DFT results

We ran HSE06 on Ag2HgSnSTe3 in Cm (+1.6% (010) biaxial strain, out-of-plane dimension fixed) and found that its calculated lowest direct band-gap energy E_dir is 0.427 eV.
We ran HSE06 on CaSn2Te3 in P-3m1 (-1% biaxial strain parallel to (0001)) and found that its calculated lowest direct band-gap energy E_dir is 0.952 eV, its hole eff. mass (directional harmonic avg.) is 0.141 m0, its energy relative to the unstrained structure is 1.399 meV/atom and its avg. in-plane stress (+ = tension) is -0.670 GPa.
We ran r2SCAN+D3(BJ) on C4H9N5 in C2/c (-1.5% (001) biaxial strain, out-of-plane dimension fixed) and found that its calculated lowest direct band-gap energy E_dir is 5.601 eV.
When MgCd2HgS4 in I-42m is calculated with PBE0-1/3, the calculated lowest direct band-gap energy E_dir is 3.395 eV and the median energy of optical transitions is 8.234 eV.
When diindium trioxide (In2O3) in Cmc2_1 (-3% biaxial strain parallel to (001)) is calculated with PBEsol, the calculated lowest direct band-gap energy E_dir is 1.251 eV. In experiments on unstrained In2O3 (Ia-3), the band gap is 2.6 eV.
When K3SbO4 in P-43n (-3% biaxial strain parallel to (001)) is calculated with TPSSh, the calculated lowest direct band-gap energy E_dir is 4.157 eV.
We ran HSE06+D3 on Cd2Al2Se3Te2 in P-3m1 (+1.5% biaxial strain parallel to (0001)) and found that its calculated lowest direct band-gap energy E_dir is 1.908 eV, its energy relative to the unstrained structure is 3.453 meV/atom and its avg. in-plane stress (+ = tension) is 1.434 GPa.
We ran rev-vdW-DF2 on dolomite CaMgC2O6 (-0.8% uniaxial deformation along [11-20]) and found that its calculated lowest direct band-gap energy E_dir is 5.424 eV.
When fergusonite lutetium orthoniobate in C2/c is calculated with HLE17, the calculated lowest direct band-gap energy E_dir is 4.054 eV.
We ran HSEsol on Rb3RhH6 in Fm-3m and found that its calculated lowest direct band-gap energy E_dir is 4.582 eV.
When Cu2AlGaTe4 in Pc is calculated with AM05, the calculated lowest direct band-gap energy E_dir is 0.622 eV. When Cu2AlGaTe4 (alloy, I-42d) is measured, the band gap is 1.45 eV (nanostructure).
When Rb3K2LiBi2 in R-3m is calculated with DD-RSH-CAM, the calculated lowest direct band-gap energy E_dir is 1.004 eV.